DFT results

## MnPS3 (C2/m), -1.5% uniaxial strain along [010]
LDA results
calculated smallest valence-to-conduction band gap at the same k-point: 1.110 eV
observed: unstrained MnPS3 (C2/m): band gap 3.0 eV

## trigonal HfTa2NbN4 (P3m1), P3m1-type order, 20% pairs of dissimilar atoms
GGA-PBE results
average volume per atom: 10.9 A^3/atom

## trigonal In4AlBN6 (P3m1), pressurized to 16 GPa
HSE06@PBE results
calculated smallest valence-to-conduction band gap at the same k-point: 1.209 eV

## InB2As3 (P-6m2), at 4 GPa
PBE+D3(BJ) results
cell parameter a: 3.371 Å
c lattice constant: 20.82 Å
density: 5.856 g/cm^3
average nearest-neighbour interatomic distance: 2.151 Å
shortest As–neighbor distance in the first coordination shell: 1.946 Å
first-shell As bond distance (max.): 2.706 Å

## tetragonal Bi4P (I4/mmm)
MACE-MPA-0 (machine-learned potential) results
formation energy per atom: 0.22 eV per atom

## tetragonal LaYAl2O6 (P4/mmm)
GGA-PBE results
average volume per atom: 10.7 A^3/atom

## hexagonal HgZnS2 (P63mc)
GGA-PBE results
average volume per atom: 23.4 A^3/atom

## tetragonal ScAg2 (I4/mmm)
GGA-PBEsol results
average volume per atom: 18.0 A^3/atom

## InTe, free-standing 2D crystal, using the InSe cell parameters
GGA-PBEsol results
EA: 3.68 eV

## rhombohedral BaZrO2 (R3m), ε_[0001] = -1%, uniaxial
GGA-PBEsol results
average vF: 1.776 10⁵ m/s

## trigonal CoRu2Si6 (P-3m1)
PET-OMat-S (machine-learned potential) results
elastic stiffness constant C44: 62.16 GPa
Hill-averaged Poisson ratio: 0.390
longitudinal sound speed in the polycrystalline material: 6.256 km/s
S-wave velocity of the polycrystalline material: 2.654 km/s
θD from elastic constants: 366.7 K

## Ba2SrTi3O9 (Cmmm)
AM05 results
remark: doubtful: it includes the strain energy of another functional's geometry
formation energy per atom: -3.36 eV per atom

## h-ScN (P63/mmc)
GGA-PBEsol results
average volume per atom: 13.2 A^3/atom
observed: ScN (Fm-3m): volume 10.94 Å³/atom (diffraction)

## tetragonal WVO4 (P-421m)
rVV10+U results
N(E) within ~0.4 eV of EF: 0.269 states/eV per atom
spin polarization near EF: -63.48 %
maximum local spin moment: 1.460 μB

## cubic TlBr (F-43m)
HSE06@PBE results
calculated VBM–CBM gap: 3.72 eV
observed: TlBr (Pm-3m): band gap 2.66 eV (indirect)

## cubic Sr2PbSnO6 (Fm-3m)
r²SCAN results
calculated smallest valence-to-conduction band gap at the same k-point: 0.461 eV

## hexagonal Mg10RhNi3 (P63/mmc)
GGA-PBE results
formation energy per atom: -0.17 eV per atom

## TlGaS2, free-standing 2D crystal, in-plane εxx = εyy = -1%
GGA-PBEsol results
average nearest-neighbour interatomic distance: 2.455 Å
geometric thickness (center to center of the outermost atoms): 5.016 Å
shortest S–neighbor distance in the first coordination shell: 2.369 Å
first-shell S bond distance (max.): 2.541 Å

## cubic ReSTe (F-43m), strained +4.5% in shear between [001] and [110]
optB88-vdW results
calculated VBM–CBM gap: 0.00 eV

## tetragonal Sr2TiRuO6 (P4/mmm)
LDA results
formation energy per atom: -2.88 eV per atom

## TiMo2PtS8 (P3m1), +2% biaxial strain in the (0001) plane, other dimensions held
GFN1-xTB (tight binding) results
remark: doubtful: it relaxed to a cell whose proportions differ from the given one's by over 8%
calculated VBM–CBM gap: 0.00 eV

## MnCoSeTe, free-standing 2D crystal
revPBE results
remark: doubtful: it includes the strain energy of another functional's geometry
formation energy per atom: -0.24 eV per atom

## hexagonal Y3TiO6 (P-62m)
SCAN results
magnetization M: 0.08 μ_B/atom

## L12 Ag3In (Pm-3m)
GGA-PBE results
remark: doubtful
N(E) within ~0.2 eV of EF: 0.315 states/eV per atom